Computed values

formula & symmetry & case & theory & remark & result & measured \\
\hline
Nb3ZrBi2P2 & P3m1 & - & AM05 & - & V/N 19.8 Å3/atom & - \\
TaCrIr$_6$ & P4/mmm & - & DFT-r2SCAN & - & magnetization M 0.20 μB/atom & - \\
silver indium ditelluride (AgInTe$_2$) & P2$_1$ & - & DFT (LDA) & - & ΔE relative to the Pna21 configuration 30.07 meV atom⁻¹ & - \\
Ca$_4$S$_3$ & R$\bar{3}$m & - & DFT-r2SCAN & - & B$_0$ 47 GPa & - \\
Sb4SSe3Te2 & R3m & - & rev-vdW-DF2 & doubtful: the gap is so narrow that the bands may be inverted & reciprocal of the direction-averaged inverse hole effective mass 0.510 m_e & - \\
KYIn2Cl6 & R3 & R3 order with 100% unlike pairs & mBJ & - & calculated bandgap energy 4.18 eV & - \\
WO3 & Pm-3m & - & MS0 & - & V/N 13.8 Å3/atom & WO3 (P21/c): volume = 13.22 Å³/atom (diffraction) \\
MgZn$_2$WN$_4$ & I$\bar{4}$2m & - & DFT-PBEsol & - & V/N 12.3 Å3/atom & - \\
cadmium silicon diarsenide (CdSiAs$_2$) & Ama2 & - & DFT-HSE06 & - & calculated bandgap energy 0.00 eV & CdSiAs2 (chalcopyrite, I-42d): band gap = 1.52 eV (300 K, direct, undoped) \\
Mo$_3$Pd & Pm$\bar{3}$n & same cell size and shape as Nb$_3$Pd & DFT-PBEsol & - & isotropic Poisson ratio (VRH) 0.346; v$_L$ (polycrystal) 4.814 km s⁻¹; shear sound speed (polycrystalline) 2.338 km s⁻¹; Debye temperature derived from elastic moduli 304.8 K & - \\
caesium cyanide (CsCN) & Pmmn & - & DFT-PBEsol & - & formation enthalpy -0.24 eV/atom & CsCN (Pm-3m): formation enthalpy = -27 kcal/mol (298 K) \\
ordered Sn$_{0.625}$Ge$_{0.375}$O & P4mm & ordering with P4mm symmetry, 50% of pairs unlike & SCAN & - & calculated bandgap energy 0.40 eV & - \\
CaIn$_2$SnO$_6$ & R$\bar{3}$ & - & SevenNet-0 (machine-learned potential) & without LO-TO splitting & highest-frequency Γ mode without LO–TO splitting 544 cm^-1 & - \\
SrInAs & P$\bar{6}$m2 & - & DFT (LDA) & - & V/N 26.7 Å3/atom & - \\
CsRbAgSb & P21/m & - & DFT-r2SCAN & - & calculated bandgap energy 1.40 eV & - \\
Hg4P6N12S & I-43m & - & DFT-HSE06 & - & density 6.398 g/cm³; average nearest-neighbour interatomic distance 1.779 Å; unit-cell edge length a 8.513 Å; mean bond length between the Hg site and its 3 nearest neighbours 2.289 Å & - \\
TiTaRu$_2$Al$_4$ & P4mm & - & optB86b-vdW & - & V/N 15.7 Å3/atom & - \\
Cs$_3$O$_4$F & I4/mmm & - & DFT-r2SCAN & - & V/N 24.3 Å3/atom & - \\
Ba2CoCuN2 & Pmmm & - & TASK & - & mean density of states in a window of roughly ±0.4 eV centred on E$_F$ 0.437 states/eV per atom; highest spin magnetic moment among all atomic sites 1.642 μB & - \\
TiAl$_7$ & Fm$\bar{3}$m & -1% equibiaxial strain in (001) & DFT-PBEsol & - & mean density of states in a window of roughly ±0.2 eV centred on E$_F$ 0.644 states/eV per atom; strain energy 1.380 meV atom⁻¹; direction-averaged in-plane stress σ$_{ip}$ (positive for tension) -1.358 GPa & - \\
Sr2GeO2S2 & C2/m & - & DFT-r2SCAN & doubtful: the result may have an error that comes from the set-up or the analysis & m$_e$* 0.69 m_e & - \\
rutile VO2 & P42/mnm & spins up-down-up-down & DFT-r2SCAN & doubtful & highest spin magnetic moment among all atomic sites 0.779 μB; total energy difference ΔE relative to the FM-initialised state 138.2 meV per V atom & - \\
Pd5CuAg4 & P4/mmm & - & PET-OMat-S (machine-learned potential) & - & V/N 15.9 Å3/atom & - \\
Ag3Zn & Fm-3m & - & DFT-PBEsol & - & calculated bandgap energy 0.00 eV & - \\